DFT results

Q: What does DFT-HSE06 give for AgCuSb (F-43m) (under biaxial strain of -4.5% in the (001) plane)?
A: The lowest optical phonon at the zone centre (negative if imaginary) is 65.13 cm⁻¹.

In experiments on LaAlO3 (R-3c), the electronic permittivity is 4.51 (perovskite, single crystal, FTIR reflectivity with factorized TO-LO fit) and the refractive index is 2 (single crystal, at 611 nm).
Task: estimate the DFT-r2SCAN result for rhombohedral perovskite lanthanum aluminate.
Answer: lowest optical phonon at the zone centre (negative if imaginary) 33.63 cm⁻¹, mean electronic relative permittivity 4.398, long-wavelength refractive index (mean over directions) 2.097 and birefringence (extraordinary less ordinary index) -0.012

Task: estimate the HSEsol+SOC result for InSnSb (P3m1).
Answer: lowest optical phonon at the zone centre (negative if imaginary) 82.44 cm⁻¹

Q: What does DFT-HSE06 give for Pb2Sn2HgS5 (Cm) (under biaxial strain of +1.5% in the (010) plane)?
A: The lowest optical phonon at the zone centre (negative if imaginary) is 22.78 cm⁻¹.

Task: estimate the DFT-PBEsol result for CGeSi4 (Cm).
Answer: lowest optical phonon at the zone centre (negative if imaginary) 99.51 cm⁻¹

Task: estimate the DFT-r2SCAN result for CsYSeTe (R3m) (in the unit cell of CsAcSeTe).
Answer: lowest optical phonon at the zone centre (negative if imaginary) 39.15 cm⁻¹, mean electronic relative permittivity 5.043, long-wavelength refractive index (mean over directions) 2.245 and birefringence (extraordinary less ordinary index) -0.302

Q: What does DFT-HSE06 give for HfZr3P2 (I4mm)?
A: The lowest optical phonon at the zone centre (negative if imaginary) is 103.0 cm⁻¹.

Q: What does DFT (LDA) give for cubic cadmium selenide (F-43m) (uniaxial strain ε = -3% along [110])?
A: The lowest optical phonon at the zone centre (negative if imaginary) is 177.0 cm⁻¹.

Task: estimate the DFT-r2SCAN result for CsRb2MgCl5 (Immm) (in the unit cell of CsRb2MgBr5).
Answer: lowest optical phonon at the zone centre (negative if imaginary) 15.93 cm⁻¹, mean electronic relative permittivity 2.245 and long-wavelength refractive index (mean over directions) 1.498

Q: What does DFT-PBEsol give for Y3PS2 (P-3m1)?
A: The lowest optical phonon at the zone centre (negative if imaginary) is 114.3 cm⁻¹, the resistivity from phonons at 300 K (in the basal plane) is 18.26 μΩ cm, the resistivity from phonons at 300 K (along c) is 18.00 μΩ cm, the electron-phonon coupling constant λ is 0.419 and the electrons' mean free path at 300 K is 7.510 nm.

Task: estimate the SevenNet-0 (machine-learned potential) result for Ti2CB (P-3m1).
Answer: lowest optical phonon at the zone centre (negative if imaginary) 121.8 cm⁻¹

Q: What does DFT-HSE06 give for calcium triphosphide (C2/m)?
A: The lowest optical phonon at the zone centre (negative if imaginary) is 68.38 cm⁻¹.